Computed values

With HSE06 hybrid DFT, we obtain for Gd2ZrO5 (space group Pnma, orthorhombic) (temperature: 300) (remark: without scattering by spins) a HSE06 BTE lattice thermal conductivity κL in the best-conducting direction at room temperature of 7.01 W/m-K, an isotopically pure mean κL at room temperature (HSE06, BTE) of 4.88 W/m-K, a κL along a at room temperature (HSE06, BTE) of 3.72 W/m-K, a lattice thermal conductivity along the b axis at room temperature from the Boltzmann transport equation with HSE06 of 7.01 W/m-K and a phonon thermal conductivity along c at room temperature from Boltzmann transport calculations with the HSE06 hybrid functional of 3.82 W/m-K.

With Boltzmann equation in r2SCAN, we obtain for AgZn2GaSe4 (space group I-42m, tetragonal) a proportion of κL due to wave-like phonon tunnelling at room temperature (Boltzmann equation, r2SCAN) of 4.00 %, an anisotropy factor κ_lat(max)/κ_lat(min) at room temperature from the BTE with the r2SCAN meta-GGA of 1.07, a worst-direction phonon thermal conductivity kph at room temperature (Boltzmann transport, r2SCAN) of 3.00 W/m-K, an average frequency-normalised phonon linewidth at room temperature (Boltzmann transport, r2SCAN) of 2.10 %, a Tr(κL)/3 at room temperature from DFT (r2SCAN) and the Boltzmann transport equation of 3.13 W/m-K and a r2SCAN orientationally averaged lattice thermal conductivity κ_lat for 20 nm grains at room temperature of 1.17 W/m-K.

Calculations on Mo2IrB2 (space group Pnnm) with r2SCAN meta-GGA yield an elastic shear modulus of 156 GPa and a tensile modulus of 405 GPa.

With r2SCAN meta-GGA, we obtain for BaInO3 (space group Pm-3m, cubic) a K0 of 118 GPa.

Calculations on CdInAsS (space group R3m, rhombohedral) with G0W0 from r2SCAN yield a G₀W₀ valence-band complexity factor of 1.6, a G0W0 hole effective mass along the lightest direction of 0.18 m_0, a maximum directional hole effective mass (G₀W₀) of 2.92 m_0, an assured Nv*K* for holes from single-shot GW of 1.6 and an assured hole DOS mass mdh from single-shot GW of 0.35 m_0.

Calculations on SrGd2O4 (space group Pnma, orthorhombic) with Boltzmann equation in r2SCAN yield a proportion of κL due to wave-like phonon tunnelling at room temperature (Boltzmann equation, r2SCAN) of 14.63 % and an average frequency-normalised phonon broadening at room temperature at the r2SCAN level of 3.5 %.

With an optimally tuned hybrid (PBE-based), we obtain for Ga2Te5 (space group I4/m) a tuned SR EXX fraction of 22.9 % and a Wannier function spread (tuning orbital) of 3.74 Å².

With r2SCAN meta-GGA, we obtain for byströmite (MgSb2O6) a lattice contribution to the thermal conductivity along a at room temperature (Boltzmann transport, r2SCAN functional) of 27.52 W/m-K, a lattice thermal conductivity along the b axis at room temperature (BTE, r2SCAN) of 27.52 W/m-K, a lattice thermal conductivity κL in the c direction at room temperature from the phonon BTE with the r2SCAN functional of 32.93 W/m-K, a κ-weighted median phonon MFP (r2SCAN, BTE, 300 K) of 112.3 nm, an average lattice thermal conductivity κL at room temperature without isotope scattering (Boltzmann transport equation, r2SCAN) of 29.83 W/m-K and a relative weight of four-phonon processes in the scattering of heat-conducting phonons at room temperature (r2SCAN Boltzmann transport) of 2.6 %.

With r2SCAN+rVV10, we obtain for hexagonal antiperovskite Ba3SbN (space group P63/mmc) a lattice contribution to the thermal conductivity along a at room temperature (Boltzmann transport, r2SCAN functional) of 0.87 W/m-K, a lattice thermal conductivity along the b axis at room temperature (BTE, r2SCAN) of 0.87 W/m-K, a lattice thermal conductivity κL in the c direction at room temperature from the phonon BTE with the r2SCAN functional of 2.67 W/m-K, a κ-weighted median phonon MFP (r2SCAN, BTE, 300 K) of 6.8 nm, an average lattice thermal conductivity κL at room temperature without isotope scattering (Boltzmann transport equation, r2SCAN) of 1.47 W/m-K and a relative weight of four-phonon processes in the scattering of heat-conducting phonons at room temperature (r2SCAN Boltzmann transport) of 13.1 %.

With QSGW with the vertex, we obtain for LiZnPS4 (space group I-4, tetragonal) an Eg (QSGW with vertex corrections) of 4.79 eV and a smallest direct gap in vertex-corrected quasiparticle self-consistent GW of 5.20 eV. Experimentally, it has an optical gap of 3.38 eV (at an unstated temperature).

With HSE06, on the structure from r2SCAN+U, we obtain for Ga2V4O11 (space group P-1) a clamped-ion dielectric permittivity ε(∞) of 5.47.

With r2SCAN meta-GGA, we obtain for the (110) facet of Zn2SiO4 phase II an IP of 7.9 eV.

With r2SCAN meta-GGA, we obtain for PtInGe (space group F-43m, cubic) a computed energy band gap of 0.0 eV.

Calculations on Ruddlesden–Popper Dy2Ti2O5S2 with the Bethe-Salpeter equation for an X-ray absorption spectrum (on r2SCAN's bands) (remark: at one of O's 2 sites) yield a X-ray absorption cross section at the first maximum of the oxygen K edge from the Bethe–Salpeter equation of 1.57 Mb.

Calculations on ZrTeS (space group P3m1, trigonal) with r2SCAN+rVV10 yield an E_f of -1.4 eV per atom.

With r2SCAN+rVV10, we obtain for the (210) facet of ordered MgTe0.75Se0.25 (space group Pmn21, orthorhombic) a specific surface energy of 0.5 J/m².

With Boltzmann equation in r2SCAN+rVV10, we obtain for Ge3AsP2 (space group C2/m) a proportion of κL due to wave-like phonon tunnelling at room temperature (Boltzmann equation, r2SCAN) of 0.31 %, an anisotropy factor κ_lat(max)/κ_lat(min) at room temperature from the BTE with the r2SCAN meta-GGA of 15.88, a worst-direction phonon thermal conductivity kph at room temperature (Boltzmann transport, r2SCAN) of 2.45 W/m-K, an average frequency-normalised phonon linewidth at room temperature (Boltzmann transport, r2SCAN) of 0.34 % and a Tr(κL)/3 at room temperature from DFT (r2SCAN) and the Boltzmann transport equation of 19.73 W/m-K.

With r2SCAN meta-GGA, we obtain for LiMnN2 (space group I-42d, tetragonal) a D_calc of 3.50 g/cm^3, an E_hull (compound itself excluded from the hull) of 141 meV per atom, a cohesion energy of 4.00 eV per atom and a D(EF) of 0.17 per eV per atom.

With DD-RSH-CAM with spin-orbit coupling, we obtain for BaCa2O3 (space group P-3m1, trigonal) a computed DD-RSH-CAM minimum direct gap minus fundamental gap of 0.20 eV.

Calculations on cubic AlSb with HSEsol yield a clamped-ion dielectric permittivity ε(∞) of 9.98, a min ω_opt(Γ) of 323 cm-1 and an ω_max(Γ) with LO–TO splitting of 344 cm-1. In experiments on it, the electronic permittivity is 10.2 (cubic).

Calculations on Ru3Ir7 (space group C2/m, monoclinic) with r2SCAN meta-GGA yield a D_calc of 19.58 g/cm^3, an E_hull (compound itself excluded from the hull) of 5 meV per atom, a cohesion energy of 6.91 eV per atom and a D(EF) of 0.83 per eV per atom.

With HSE06 hybrid DFT, we obtain for β-ZnP2 (space group P21/c) a computed smallest direct band-gap energy Eg,dir of 1.44 eV. Experimentally, it has a band gap of 1.6 eV (black modification (type 2), single crystal, 2 K, from D exciton series, E perpendicular to c).

With r2SCAN meta-GGA, we obtain for Ca6MnO8 (space group Fm-3m) (remark: with a line 93% as strong at 363 cm⁻¹) a frequency of the most intense infrared-active mode of 312 cm-1.

Calculations on chalcopyrite LiInSe2 (temperature: 300, mass of: Li, mass: 63.5) with Boltzmann equation in r2SCAN, with Li's mass set to 63.5 yield a r2SCAN Boltzmann-transport lattice thermal conductivity κ_lat at room temperature, averaged over x, y and z, with the mass of one element artificially changed of 4.83 W/m-K, a maximum directional κL at room temperature from the r2SCAN phonon Boltzmann transport equation with one element's mass modified of 5.85 W/m-K, a lowest directional κL at room temperature (r2SCAN, phonon BTE, mass of one element altered) of 4.32 W/m-K, a ratio of maximum to minimum directional lattice thermal conductivity at room temperature from the Boltzmann transport equation with r2SCAN and an altered atomic mass for one element of 1.35, an isotopically pure average lattice thermal conductivity at room temperature (r2SCAN, BTE, one element's mass changed) of 4.93 W/m-K and a mean relative phonon linewidth at room temperature (BTE, r2SCAN, one element's mass changed) of 1.30 %.

Calculations on chalcopyrite BeSiAs2 with HSE06 with spin-orbit coupling where it matters, over all directions yield a me* of 0.36 m_0.

With r2SCAN+U, we obtain for LiNiAsO4 (space group Imma, orthorhombic) a K0 of 148 GPa.

Calculations on Ba2CaOsO6 (space group Fm-3m, cubic) (start: r²SCAN) with G0W0 from r2SCAN yield a quasiparticle residue ZF at the Fermi surface in G₀W₀ starting from r2SCAN of 0.45, a band narrowing at EF from r2SCAN to G0W0 of 4 % and an occupied band width W_occ (G0W0 starting from r²SCAN) of 0.83 eV.

Calculations on Zr3SnO8 (space group P-43m, cubic) with r2SCAN meta-GGA yield a D_calc of 6.41 g/cm^3, an E_hull (compound itself excluded from the hull) of 48 meV per atom and a cohesion energy of 6.81 eV per atom.

With phonons alone in r2SCAN, at 300 K, we obtain for Al3Ge (space group Pm-3m, cubic) a r2SCAN electron mean free path at room temperature, including any spin-orbit correction of 8.6 nm and a phonon-limited electrical resistivity at room temperature (r2SCAN, including any spin-orbit correction) of 6.30 uOhm cm.

Calculations on YPt8P2 (space group C2/m, monoclinic) with phonons alone in r2SCAN, at 300 K yield a r2SCAN electron mean free path at room temperature of 6.4 nm.

With r2SCAN meta-GGA, we obtain for Ta2NbC2 (space group C2/c, monoclinic) a D_calc of 12.27 g/cm^3, an E_hull (compound itself excluded from the hull) of 52 meV per atom, a cohesion energy of 8.17 eV per atom and a D(EF) of 0.33 per eV per atom.

Calculations on kilchoanite (Ca3Si2O7) with evGW0 from r2SCAN yield an evGW0 direct band gap of 8.18 eV.